DFT results

Fe$_{2}$CeDySi$_{2}$ (P4mm) by PBEsol → volume 17.1 Å³ per atom
CdHg3S3Te (P3m1) by Stillinger-Weber (force field) → lowest optical phonon at the zone centre (negative if imaginary) 33.70 cm⁻¹
Fe$_{2}$CoO$_{4}$ (Fd$\bar{3}$m), -3% biaxial strain in the (001) plane by PBEsol → net moment 0.71 μB per atom [experiment: unstrained Fe2CoO4 (Fd-3m): saturation moment per atom = 0.524 μB (extrapolated to 0 K and infinite field)]
Al$_{2}$YLaO$_{6}$ (R32), -1% biaxial strain in the (0001) plane by LAK → hole mass (harmonic mean over directions) 1.701 m_e, energy relative to the unstrained cell 3.577 meV/atom, mean in-plane stress, positive in tension -5.011 GPa
FeNi$_{3}$ (I4/mmm) by PBEsol → volume 10.6 Å³ per atom [experiment: FeNi3 (Pm-3m): volume = 11.14 Å³/atom (diffraction)]
C4 Fe4 Tb1 (P4_2/nmc, #137) by PBE → lattice constant a 4.864 Å, lattice constant c 6.922 Å
GaInTe$_{2}$ (I222), +2% biaxial strain in the (100) plane by WC → volume 30.1 Å³ per atom
Cu2NiBi (Fm-3m) by SevenNet-l3i5 (machine-learned potential) (remark: without LO-TO splitting) → top optical phonon 120 cm⁻¹
CuHgSTe (P3m1) by LDA (remark: without LO-TO splitting) → top optical phonon 324 cm⁻¹
GeSi$_{2}$ (C2/m), +1.5% uniaxial strain along [100] by PBE → calculated band gap 0.33 eV
Ge$_{5}$Si$_{3}$ (Cm), -3% uniaxial strain along [010], other dimensions held by AM05 → energy relative to the unstrained cell 10.09 meV/atom, uniaxial stress, positive in tension -4.968 GPa
NbCrLiO$_{4}$ (P4$_{3}$22) by PBEsol → density of states within about 0.4 eV of the Fermi level 0.301 states/eV per atom, spin polarisation near the Fermi level 28.11 %, largest spin moment on one atom 2.554 μB
211 MAX phase AlV$_{2}$C, +2.4% uniaxial strain along [11-20], other dimensions held by LDA → density of states within about 0.2 eV of the Fermi level 0.554 states/eV per atom, energy relative to the unstrained cell 7.226 meV/atom, uniaxial stress, positive in tension 8.360 GPa
rock-salt TiN (Fm$\bar{3}$m), +0.8% biaxial strain in the (111) plane by PBEsol → volume 9.4 Å³ per atom [experiment: unstrained TiN (Fm-3m): volume = 9.51 Å³/atom (diffraction)]
CoAgGa (P3m1), spins alternating (10-11) planes by PBE → net moment 0.00 μB per atom
CoFeB (Ima2) by PBE → net moment 0.96 μB per atom
In$_{3}$P$_{2}$As (P3m1) by HSE06 → calculated smallest direct gap 0.970 eV
PtWSe$_{4}$ (P3m1) by SevenNet-0 (machine-learned potential) (remark: doubtful: it includes the strain energy of another functional's geometry) → energy of formation -0.43 eV per atom
Al$_{2}$GaScN$_{4}$ (P3m1) by LDA → mean electron mass 0.84 electron masses
LuScO$_{3}$ (P3m1) by PBEsol → lowest optical phonon at the zone centre (negative if imaginary) 149.8 cm⁻¹, mean electronic relative permittivity 4.765, long-wavelength refractive index (mean over directions) 2.183, birefringence (extraordinary less ordinary index) -0.067
GaB$_{2}$N$_{3}$ (Cmcm) by r2SCAN+rVV10 → volume 9.8 Å³ per atom
delta2-MoN, -3% uniaxial strain along [1-100] by PET-OMAD-S (machine-learned potential) → lowest optical phonon at the zone centre (negative if imaginary) 172.9 cm⁻¹
MnSbO3 (C2/c), no spin by PBEsol+U → calculated band gap 0.44 eV
Y3TlZnP4 (P-43m), -1.6% biaxial strain in the (001) plane by PBE → lowest optical phonon at the zone centre (negative if imaginary) 52.18 cm⁻¹, mean electronic relative permittivity 8.599